First-principles data

| Crystal | Space group | System | Method | Remark | Largest spin moment on one atom [μB] | experiment |
|---|---|---|---|---|---|---|
| SnHfGe2Si2N8 | P1, #1 | neutral Si monovacancy (site 2 of 2), 28-atom supercell | DFT-r2SCAN | doubtful | 0.594 | - |
| HfNbTiGeO8 | P222 | - | DFT-r2SCAN | - | 0.626 | - |
| KCrS2 | R-3m | (11-20) surface, 3.6 Å film | DFT (LDA) | - | 2.952 | - |
| CaSr2O3 | P-3m1, #164 | N on the O site (next to 3 Ca and 3 Sr), -2.4% biaxial strain in the (0001) plane (cubic {111}), 8.33% N substitution | DFT-PBE | doubtful | 0.514 | - |
| Ga5AlP6 | P3m1 | neutral Ga vacancy (site 1 of 5), 48-atom cell | DFT-PBE | - | 0.243 | - |
| Na2ReI3Br3 | - | sheet | DFT-PBEsol | - | 2.147 | - |
| VTiO3 | R3c, #161 | - | rSCAN | not the ground state | 2.283 | - |
| FeSr2O3Cl | P4/nmm, #129 | - | DFT-PBE | - | 3.600 | ordered moment 3.93 μB (for Fe, at 4 K, by neutron diffraction, on a powder) |
| FeNi(11-20) | P-6m2, #187 | d_slab = 7.4 Å | optB88-vdW | - | 2.991 | - |
| CrTiI6 | R3, #146 | nanosheet, 2-layer slab | PBE+D3(BJ) | - | 3.065 | - |
| TaCrO4(100) | Pmn2_1, #31 | d_slab = 7.6 Å | DFT-PBEsol | - | 2.254 | - |
| FeNaCs2F6 | Fm-3m, #225 | - | DFT-PBEsol | - | 4.115 | - |
| TiV2MoO8 | P-1 | - | DFT-HSE06 | - | 1.330 | - |
| CdCl2-type NiCl2 | R-3m, #166 | nanosheet, 2-layer slab | DFT (LDA) | - | 1.390 | - |
| ZrHf3O8 | Pmm2, #25 | Nb on the Hf site (site 2 of 2), substitution level 1/6 | DFT (LDA) | - | 0.440 | - |
| monoclinic WNiO4 | - | - | PBE+U | - | 1.691 | ordered moment 2.25 μB (single crystal, for Ni, single-crystal neutron diffraction) |